According to r²SCAN, CZr3 in #146 has a volume of 18.8 Å³/atom. At the r²SCAN level, a NiSi4Zr4(10-1) slab in #12 (non-spin-polarized) shows a surface energy of 2.09 J/m2. According to r²SCAN+rVV10, XeBr2 (xenon dibromide) in #74 has a density of 3.79 g/cm³ and a cohesive energy of 1.02 eV/atom. At the r²SCAN level, YGa3O6 in P63/mmc shows a formation energy of -2.24 eV/atom. At the r²SCAN+U level, CuO in Cccm shows a volume of 9.8 Å³/atom. Experiment gives CuO (C2/c) a volume of 10.13 Å³/atom (diffraction). At the r²SCAN level, a calcite-type scandium borate(01-12) slab in #167 shows a surface energy of 1.13 J/m2. According to r²SCAN, InZr2SiN5 in Pbcn has a density of 5.80 g/cm³, an energy above competing phases of 145 meV/atom and a cohesive energy of 5.86 eV/atom. According to r²SCAN, AlPO4 in P42/m has a calculated band gap of 4.08 eV. In experiments on AlPO4 (phase not stated), the optical gap is 8.1 eV. At the r²SCAN+rVV10 level, SbAs (antimony arsenide) in #166 shows a volume of 26.1 Å³/atom. According to PBEsol, CoGaNi6 in #187 has a volume of 10.7 Å³/atom. At the r²SCAN+U level, o-lithium manganese(III) oxide shows a formation energy of -2.17 eV/atom. When it is measured, the formation enthalpy is -839.4 kJ/mol (powder, 300 K). According to r²SCAN+rVV10, SrBC2 in Pnma has a formation energy of -0.28 eV/atom. According to r²SCAN+U, 2H-cuprous ferrite in #194 has a formation energy of -1.26 eV/atom. Experiment gives CuFeO2 (R-3m) a formation enthalpy of -127.3 kcal/mol, or -1.38 eV/atom (single crystal, 298 K). According to r²SCAN, Mo2N3Sc in #144 has a volume of 10.4 Å³/atom. At the r²SCAN+rVV10 level, Zn3Fe2Al4Te12 in Cm shows a volume of 29.0 Å³/atom. At the r²SCAN level, MoMn3Al2C2 in P3m1 shows a calculated band gap of 0.00 eV.